Simulation summary

Mn2(OH)3Br (R-3m); PBE; cell volume per atom: 13 A^3/atom
alpha-zirconium nitride iodide; r²SCAN; ρ: 5.09 g/cm3; decomposition energy (negative if stable): -139 meV atom⁻¹; vs experiment: density 5.31 g/cm³ (FeOCl type, X-ray density, X-ray powder diffraction)
MnCrOF5 (P1, triclinic); r2SCAN+rVV10; ρ: 4.04 g/cm3; decomposition energy (negative if stable): 57 meV atom⁻¹; cohesive energy (E_coh): 4.54 eV per atom
LuMgBC2 (R3m, rhombohedral); r²SCAN; elastic shear modulus: 21 GPa; modulus of elasticity in tension: 60 GPa
LiCr2RuO6 (R3, rhombohedral); r²SCAN (remark: the magnetic order is undecided); maximum local moment m_max: 2.23 Bohr magnetons; J_s: 0.00 T
rutile (titanium dioxide); r²SCAN; elastic shear modulus: 120 GPa; modulus of elasticity in tension: 307 GPa; vs experiment: shear modulus 111.6 GPa (Hill average of measured elastic constants), Young's modulus 277 GPa (rutile)
Be3AsP (I212121, orthorhombic); r²SCAN; cell volume per atom: 14 A^3/atom
BiMnO3 (C2/c); HSE06; theoretical E_g (direct): 2.45 eV; ρ: 8.28 g/cm3; vs experiment: band gap 0.9 eV (monoclinic distorted perovskite, powder, soft X-ray emission and absorption); BiMnO3 (perovskite): density 8.43 g/cm³ (from unit-cell volume)